Ta2NbN3 (Cm), -1.6% biaxial strain in the (001) plane by PBE -> longest Ta–X distance (X = first-shell neighbor) 2.256 Å, εzz (z normal to the (001) plane) 0.961 %
Ca2AuN (Fm-3m), under 2.5 GPa pressure by WC (remark: doubtful: the gap is so narrow that the bands may be inverted) -> directionally averaged hole effective mass (harmonic mean) 0.232 m_e
Nb3Mo5 (C2/m) by PET-MAD-S 1.6 (machine-learned potential) -> min. optical phonon freq. at Γ (imag. as negative) 117.9 cm⁻¹
VZr2N3 (I4/mmm) by MACE-MPA-0 (machine-learned potential) -> min. optical phonon freq. at Γ (imag. as negative) 112.9 cm⁻¹
B2 MgAg (Pm-3m) by PET-OMAD-S (machine-learned potential) -> atomic volume 17.7 Å³ per atom; vs measured: volume 18.00 Å³/atom (diffraction)
InGaBi2 (R3m) by r2SCAN+D3(BJ) -> average DOS within approximately ±0.2 eV of the Fermi level 0.105 states/eV per atom
Cd3Zn2Se5 (R3m), +1% biaxial strain parallel to (11-20) by r²SCAN -> unit cell dimension a 4.215 Å, unit-cell parameter c 52.47 Å, D_calc 5.378 g/cm^3, average nearest-neighbor distance 2.554 Å, shortest bond length from Se to its first coordination sphere 2.457 Å, longest Se–X distance (X = first-shell neighbor) 2.663 Å
Cd3MgSn2O8 (Pm), +1% biaxial strain parallel to (100) by PBEsol -> atomic volume 12.4 Å³ per atom
wurtzite MgTe (P63mc), +2% biaxial strain in the (11-20) plane by SCAN -> strain energy 4.951 meV atom⁻¹, average in-plane normal stress (+ tensile, − compressive) 1.206 GPa
AuBiAsI (R3m) by HSE06@PBE -> calculated smallest valence-to-conduction band gap at the same k-point 1.039 eV
NaAuTe (P63/mmc), under uniaxial strain of -0.5% in the [0001] direction by PBE -> avg. transverse strain εT 0.032 %
Sn2GeSi3N8 (Pm), under uniaxial strain of +2.4% in the [001] direction by PBE -> conduction-band effective mass 0.31 m_e